Simulation summary

Crystal, Symmetry, Case, Method, Remark, Volume [Å³ per atom], lab value
NaCu3HfSe4, P-43m, -, MACE-MPA-0 (machine-learned potential), -, 24.2, -
BaSrZr2O6, P4/mmm, -, DFT-r2SCAN, -, 14.6, -
LaP5, P21/m, +1.5% biaxial strain parallel to (001), DFT-PBEsol, doubtful: this method may have relaxed the cell to another structure than the given one, 20.2, -
Fe3MnPtNi, P4mm, -1.5% biaxial strain parallel to (001), DFT-PBEsol, doubtful, 11.4, -
GeSi2O6, C2, -1% biaxial strain parallel to (001), rigid-ion Morse (force field), -, 13.5, -
PbSnSTe, R3m, +2.4% biaxial strain parallel to (0001), PET-OMat-S (machine-learned potential), -, 30.5, -
B1 RbI, -, -, DFT-r2SCAN, -, 50.7, volume = 49.47 Å³/atom (diffraction)
ordered Zr0.25Ti0.75O2, P-4m2, -, PET-OMat-S (machine-learned potential), -, 12.4, -